DFT-PBEsol run on Sn6GeSi9 (Cm, monoclinic) finished: lattice constant a = 7.163 Å, lattice constant b = 4.136 Å, lattice constant c = 27.30 Å
AM05 run on ZnNi2V (P4/mmm, tetragonal), Hg substituting for Zn (Hg_Zn), 1 of 8 replaced finished: density of states within about 0.4 eV of the Fermi level = 0.743 states/eV per atom
DFT (r2SCAN) run on Mn4Al3Ga9 (P2/m) finished: magnetic moment = 0.25 μB/atom
DFT-PBEsol run on Au2Nb3, thin film exposing the (110) face, with a thickness of about 10 Å finished: lattice constant a = 4.771 Å, lattice constant b = 15.16 Å, mean distance to the nearest neighbour = 2.746 Å, height between the outermost atoms = 7.267 Å
hybrid DFT (HSE06) run on ScHf2Zn9 (C2/m), Cd substituting for Zn (site 2 of 3), 1 in 27 finished: substitution energy = 0.41 eV
SG4 run on InTa3 (P4/mmm, tetragonal), (110) surface, film thickness 4.8 Å finished: surface energy = 2.09 J/m2
DFT (r2SCAN) run on FeTaB (P-62m, hexagonal), (10-10) surface, film thickness 5.1 Å finished: density of states within about 0.2 eV of the Fermi level = 0.508 states/eV per atom, spin polarisation near the Fermi level = -0.95 %, largest spin moment on one atom = 2.525 μB
PET-MAD-S 1.6 (machine-learned potential) run on LaY5As3P3 (Cm) finished: formation energy = -1.84 eV/atom
DFT (r2SCAN) run on Ir4Rh (R-3m), neutral Ir vacancy (next to 9 Ir and 3 Rh), 35-atom cell finished: density of states within about 0.4 eV of the Fermi level = 0.990 states/eV per atom
DFT-PBEsol run on IrRu7Si8 (Fmmm, orthorhombic), neutral Ir on the Si site (Ir_Si) (next to 1 Ir, 7 Ru and 6 Si), relative to the pure elements, supercell of 32 atoms finished: formation energy = 3.00 eV
DFT (r2SCAN) run on CoPt2Si3 (P21/m) finished: density of states within about 0.4 eV of the Fermi level = 0.251 states/eV per atom
hybrid DFT (HSE06) run on InAuSb (P3m1, trigonal), (11-20) surface, film thickness 12.2 Å finished: work function = 4.47 eV
hybrid DFT (HSE06) run on VCu2RbS4 (Ama2, orthorhombic), Cl substituting for S (Cl_S) (next to 2 Cu and 1 V), 1 of 16 replaced finished: theoretical widest gap near the Fermi level = 2.015 eV, theoretical gap between filled and empty levels = 2.015 eV, net spin moment of the cell = 1 μB, largest spin moment on one atom = 0.963 μB [experiment: undoped VCu2RbS4 (Ama2): band gap 1.45 eV (optical measurement)]
EAM (force field) run on gold (Im-3m, cubic) finished: volume = 17.3 Å³/atom [experiment: Au (Fm-3m): volume 16.96 Å³/atom (diffraction)]
r²SCAN+D4 run on In4CuAu (P4/mmm, tetragonal) finished: volume = 22.0 Å³/atom
BLYP run on Sc2YN3 (P-3m1, trigonal) finished: density of states within about 0.4 eV of the Fermi level = 0.030 states/eV per atom